As measured, SrB4O7 (orthorhombic Pmn21) has an optical gap of 10.33 eV (optical absorption edge).
Q: What does DFT-HSE06 give for strontium tetraborate in P21212?
A: The calculated energy gap is 9.19 eV.

Task: estimate the DFT-HSE06 result for BaMgTe2 in Pnma.
Answer: calculated lowest direct bandgap 1.95 eV

Task: estimate the DFT-r2SCAN result for Cu5RuO4 in P-1.
Answer: highest magnetic moment on any atom 0.55 μB, magnetic polarization J 0.03 T and absolute DOS spin polarization at EF 65 %

Q: What does DFT-r2SCAN give for ZrWN2 in Pnma?
A: The magnetization M is 0.00 Bohr magnetons per atom.

Task: estimate the DFT-r2SCAN result for NbO(AsO4) in P4/n.
Answer: volume per atom 12.6 Å³ per atom

Q: What does DFT-r2SCAN give for the (110) surface of CuCr5S8 in I-4m2?
A: The γ_surf is 0.65 J/m2.

Task: estimate the DFT-r2SCAN result for NaY3Fe4Sn12 in Pm-3n.
Answer: volume per atom 22.5 Å³ per atom

Task: estimate the DFT-r2SCAN result for ZnSiO2 in P-6m2.
Answer: E_f -2.15 eV/atom

Task: estimate the DFT-r2SCAN result for CaMn2As2 in I4/mmm.
Answer: magnetization M 0.00 Bohr magnetons per atom

Q: What does DFT-r2SCAN give for SrVO3F in P21/c?
A: The volume per atom is 13.4 Å³ per atom.

Q: What does r2SCAN+DMFT at 600 K with a fixed double counting give for TiFeIrSi in F-43m (double counting: fixed, bands: r2scan, kelvin: 600)?
A: The minimum of the magnetic-ion character at the VBM and at the CBM (DMFT, 0 if gapless or if the gap is set by a wide band) is 0.00 %.

Q: What does DFT-r2SCAN give for CaLaIn4 in Imm2?
A: The volume per atom is 28.0 Å³ per atom.

Q: What does DFT-r2SCAN give for Pr3Lu3CrSbTe in Pnnm?
A: The volume per atom is 30.2 Å³ per atom.

Q: What does DFT-r2SCAN give for inverse spinel magnesium orthotitanate in Imma?
A: The modulus of elasticity in shear is 79 GPa and the modulus of elasticity is 204 GPa.

Q: What does DFT-r2SCAN give for LaNbO3 in Pnma?
A: The highest magnetic moment on any atom is 0.65 μB, the magnetic polarization J is 0.00 T and the min(E_non-FM) − EFM is -117.3 meV per magnetic atom.

Q: What does r2SCAN+rVV10 give for TlFeTe2 in I-42d?
A: The density ρ is 6.64 g/cm^3, the formation energy ΔEcp relative to the most competing phases is 92 meV per atom and the energy of cohesion is 3.18 eV/atom.